compound & symmetry & system & theory & remark & result & experiment \\
\hline
CaLiAl & P-62m, hexagonal & at the lattice parameters of CaMgAl & rSCAN & doubtful & density of states within about 0.2 eV of the Fermi level 0.932 states/eV per atom & - \\
ordered Ta0.5Nb0.5OI2 & Cm, monoclinic & - & rVV10 & - & formation energy -1.63 eV per atom & - \\
ordered PbTi0.5Zr0.5O3 & P4mm, tetragonal & - & DFT-PBEsol & - & theoretical band gap 1.71 eV & - \\
InVSe2 & P-6m2, hexagonal & +2.25% [0001]/[1-100] shear strain & DFT-r2SCAN & without LO-TO splitting & highest zone-center phonon frequency 378 cm⁻¹ & - \\
Sn2ZnN & P63/mmc, hexagonal & at the lattice parameters of Ti2ZnN & DFT-HSE06 & without LO-TO splitting & highest zone-center phonon frequency 376 cm⁻¹ & - \\
CuNiSn & P42/mmc, tetragonal & - & DFT-HSE06 & - & volume 16.2 Å³ per atom & - \\
NbRu7 & P-6m2, hexagonal & - & GFN1-xTB (tight binding) & - & volume 14.5 Å³ per atom & - \\
ordered ZnSe0.25Te0.75 & R3m, rhombohedral & - & DFT-PBEsol & - & formation energy -0.45 eV per atom & - \\
Au2GaSb & R-3m, rhombohedral & - & DFT-r2SCAN & - & resistivity times mean free path, ρλ (in the basal plane) 8.776 10⁻¹⁶ Ω m²; resistivity times mean free path, ρλ (along c) 6.483 10⁻¹⁶ Ω m² & - \\
ZrTaAg & P4/nmm, tetragonal & - & DFT (LDA) & - & density of states within about 0.2 eV of the Fermi level 0.894 states/eV per atom & - \\
tantalum monoxide (TaO) & Fm-3m, cubic & - & DFT-r2SCAN & - & density 14.72 g/cm³; mean distance to the nearest neighbour 2.231 Å; lattice constant a 4.463 Å; mean distance from the O site to its 6 nearest neighbours 2.231 Å & a = 4.38 Å (diffraction) \\
Na2PtSe2 & Cmc21 & -1.2% uniaxial strain along [010] & DFT (LDA) & - & volume 21.0 Å³ per atom & - \\
germanium carbide (GeC) & P-6m2, hexagonal & biaxially strained by -3% in the (0001) plane, cell otherwise fixed & DFT-PBEsol & - & energy relative to the unstrained cell 36.11 meV/atom; mean in-plane stress, positive in tension -16.80 GPa & - \\
ordered In0.25Ga0.25Al0.5P & Cm, monoclinic & -1.5% (001) biaxial strain & DFT-HSE06 & - & theoretical smallest direct gap 2.494 eV & - \\
BiSb3SeTe5 & Cm & - & r2SCAN+D3(BJ) & - & formation energy -0.19 eV per atom & - \\
Cs2GeS3 & C2/m, monoclinic & - & DFT (LDA) & - & theoretical band gap 2.25 eV & - \\
Nb2VAu2 & I4/mmm, tetragonal & - & r2SCAN-L & - & density of states within about 0.2 eV of the Fermi level 0.797 states/eV per atom & - \\
RbAgSnCl6 & P312, trigonal & - & DFT (LDA) & - & formation energy -1.23 eV per atom & - \\
indium monoselenide (InSe) & I4/mcm, tetragonal & - & DFT-r2SCAN & - & theoretical band gap 0.23 eV & InSe (phase not stated): band gap = 1.3 eV (298 K, direct, bulk) \\
TiAg3 & P63/mmc, hexagonal & +1% (0001) biaxial strain & DFT-r2SCAN & doubtful & volume 17.5 Å³ per atom & - \\
BaCu & Cmcm, orthorhombic & at the lattice parameters of BaZn & DFT-HSE06 & - & theoretical band gap 0.00 eV & - \\
HfSeH2 & R-3m, rhombohedral & - & RPA@r2SCAN & - & formation energy -0.77 eV per atom & - \\
Ag4In & I4/m, tetragonal & - & DFT-r2SCAN & - & formation energy -0.04 eV per atom & - \\
MgLa3Y2 & P4/mmm & +1.5% uniaxial strain along [110] & DFT-PBEsol & - & volume 32.1 Å³ per atom & - \\